crystal	symmetry	system	functional	remark	result	measured
Mn8TiSi15O40	P-1	-	r2SCAN+U	-	bulk modulus 140 GPa	-
Mg₂C₃ (magnesium carbide)	Pnnm, No. 58	-	DFT (r2SCAN)	-	density 2.24 g/cm³; energy above competing phases 59 meV/atom; cohesive energy 5.19 eV/atom	density = 2.204 g/cm³ (X-ray)
ThNi3	R-3m	(01-18) surface, no spin	r2SCAN+rVV10	-	work function 3.66 eV	-
FeAlCrO₄ (iron aluminum chromium oxide)	Imma, No. 74	(211) face	DFT (r2SCAN)	may be polar	surface energy 1.56 J/m²	-
Ca2Sc2O5	R-3m	-	hybrid DFT (HSE06)	-	calculated band gap 5.48 eV	-
Sr₈O₇(O₂)	C2/c, No. 15	-	DFT (r2SCAN)	-	mean surface energy of the equilibrium shape 0.58 J/m²; share of the equilibrium shape on its main form of face 69 %; flatness of the equilibrium shape 1; elongation of the equilibrium shape 1.12; sphericity of the equilibrium shape 0.80; formation energy of a 5 nm particle -2.690 eV per atom	-
NaAl₇O₂N₆	P2/m, No. 10	-	DFT (r2SCAN)	-	mean surface energy of the equilibrium shape 1.03 J/m²; share of the equilibrium shape on its main form of face 66 %; flatness of the equilibrium shape 3.51; elongation of the equilibrium shape 1.29; formation energy of a 5 nm particle -1.753 eV per atom	-
ZnHfO3	R3c	(10-14) surface	DFT (r2SCAN)	may be polar	surface energy 1.80 J/m²	-
InGa₃As₄ (indium gallium arsenide)	P-43m, No. 215	-	DFT (r2SCAN)	-	electronic permittivity by r2SCAN 12.30	-
UB₄O₈	C2/c, No. 15	-	hybrid DFT (HSE06)	the magnetic order is undecided	net magnetic moment 0.00 μB per atom	-
TlHoW₂O₈ (thallium holmium tungsten oxide)	C2/c, No. 15	(22-1) face	DFT (r2SCAN)	-	surface energy 0.70 J/m²	-
ZnAl2O4 spinel	Fd-3m	-	r2SCAN+rVV10	-	bulk modulus 216 GPa	bulk modulus = 204 GPa (spinel, powder, 298 K, isothermal, third-order Birch-Murnaghan fit, high-pressure X-ray diffraction)
ErRh3Si2	P63/mmc	-	DFT (r2SCAN)	-	volume 15.5 Å³ per atom	-
BaGe₂O₅	Cmce, No. 64	-	DFT (r2SCAN)	-	bulk modulus 113 GPa	-
Mo4AgB4Sb	C2221	-	DFT (r2SCAN)	-	formation energy -0.34 eV per atom	-
CsTlTe₂ (cesium thallium telluride)	I4/mcm, No. 140	-	r2SCAN+rVV10	-	net magnetic moment 0.00 μB per atom	-
Mn₂AlB (manganese aluminum boride)	Cmcm, No. 63	-	DFT (r2SCAN)	-	net magnetic moment 0.00 μB per atom	-
CoCu3Be8	R3m	-	DFT (r2SCAN)	-	formation energy -0.14 eV per atom	-
Ag₅InGa₂₄Se₄₀ (silver indium gallium selenide)	P1, No. 1	-	hybrid DFT (HSE06)	-	calculated band gap with spin-orbit coupling 1.64 eV	-
Ba₄Hf₃O₈(O₂)₂	C2/c, No. 15	-	r2SCAN+rVV10	-	bulk modulus 126 GPa	-
TlZr₄Te₅ (thallium zirconium telluride)	P-6m2, No. 187	-	r2SCAN+rVV10	-	density 7.68 g/cm³; energy above competing phases 12 meV/atom; cohesive energy 4.84 eV/atom; states at Fermi level 0.41 per eV per atom	-
Cd₁₄AuScZr₂Ti₁₄O₄₈	R3, No. 146	-	DFT (r2SCAN)	with spin-orbit coupling	energy above competing phases 41 meV/atom	-
LiCu₃TiTe₄ (lithium copper titanium telluride)	P-43m, No. 215	-	hybrid DFT (HSE06)	-	calculated band gap 1.75 eV	band gap = 1.34 eV (powder, diffuse reflectance)
Al₃VO₆ (aluminum vanadium oxide)	C2, No. 5	ion: H, by: interstitial, directions: 1	r2SCAN+U (on a learned potential's structures, which DFT didn't relax again where its forces were small, with any size correction from that potential's own relaxations)	-	migration barrier for interstitial H along the easiest path 0.15 eV	-